First-principles data

[r2SCAN+rVV10] alpha-germanium(II) sulfide: shear modulus = 24 GPa, modulus of elasticity = 56 GPa
[r2SCAN+U] rhombohedral Na2CoC2O6 [R-3, no. 148]: shear modulus = 38 GPa, modulus of elasticity = 99 GPa
[r2SCAN+U] orthorhombic CrInO4 [Cmcm, no. 63]: shear modulus = 41 GPa, modulus of elasticity = 105 GPa
[DFT-r2SCAN] MnIrB [P-62m]: shear modulus = 111 GPa, modulus of elasticity = 287 GPa
[DFT-r2SCAN] cubic FeMn3Nb12 [Fm-3, no. 202]: shear modulus = 79 GPa, modulus of elasticity = 203 GPa
[DFT-r2SCAN] CaCu5-type lanthanum pentanickel: shear modulus = 62 GPa, modulus of elasticity = 164 GPa [measured: shear modulus = 62.34 GPa (polycrystal, 0 K, resonant ultrasound), Young's modulus = 162.8 GPa (0 K, resonant ultrasound)]
[r2SCAN+U] orthorhombic ammonium trifluorocuprate(II) [Fdd2, no. 43]: shear modulus = 19 GPa, modulus of elasticity = 51 GPa
[r2SCAN+rVV10] Mn2Re4O16(O2)·12H2O [P-1]: shear modulus = 8 GPa, modulus of elasticity = 21 GPa
[DFT-r2SCAN] baddeleyite-type TiO2 [P21/c]: shear modulus = 99 GPa, modulus of elasticity = 251 GPa [measured: TiO2 (rutile, P42/mnm): shear modulus = 111.5 GPa (polycrystal, 298 K); TiO2 (tetragonal): Young's modulus = 283 GPa]
[r2SCAN+rVV10] orthorhombic SnMgPbCaTe4 [Pmmm, no. 47]: shear modulus = 28 GPa, modulus of elasticity = 69 GPa
[DFT-r2SCAN] hexagonal NiTh2P2 [P63/mmc, no. 194]: shear modulus = 70 GPa, modulus of elasticity = 179 GPa
[DFT-r2SCAN] rhombohedral ScLiTe2 [R-3m, no. 166]: shear modulus = 24 GPa, modulus of elasticity = 58 GPa
[DFT-r2SCAN] orthorhombic MnVC [Pna21, no. 33]: shear modulus = 115 GPa, modulus of elasticity = 280 GPa
[r2SCAN+U] monoclinic Ti2YO5 [Cc, no. 9]: shear modulus = 37 GPa, modulus of elasticity = 101 GPa
[DFT-r2SCAN] orthorhombic BeFeMn2 [Imm2, no. 44]: shear modulus = 67 GPa, modulus of elasticity = 164 GPa
[DFT-r2SCAN] orthorhombic Sn3Fe6Nb2Ti [Immm, no. 71]: shear modulus = 81 GPa, modulus of elasticity = 205 GPa
[DFT-r2SCAN] FeCuAl2 [P4/mmm]: shear modulus = 93 GPa, modulus of elasticity = 228 GPa
[DFT-r2SCAN] Li3FeN2 [Ibam]: shear modulus = 75 GPa, modulus of elasticity = 178 GPa
[DFT-r2SCAN] Co2Sn5 [C2/c]: shear modulus = 32 GPa, modulus of elasticity = 85 GPa
[DFT-r2SCAN] triclinic K2Fe2Si2O9 [P-1, no. 2]: shear modulus = 24 GPa, modulus of elasticity = 58 GPa
[r2SCAN+D4] triclinic CNF5 [P1, no. 1]: shear modulus = 3 GPa, modulus of elasticity = 7 GPa
[DFT-r2SCAN] hexagonal Ga3Cr6CN2 [P63/mcm, no. 193]: shear modulus = 104 GPa, modulus of elasticity = 249 GPa
[r2SCAN+U] Na2FeIrO6 [P21/c]: shear modulus = 73 GPa, modulus of elasticity = 185 GPa
[DFT-r2SCAN] monoclinic GaNi3Mn2 [C2/m, no. 12]: shear modulus = 72 GPa, modulus of elasticity = 188 GPa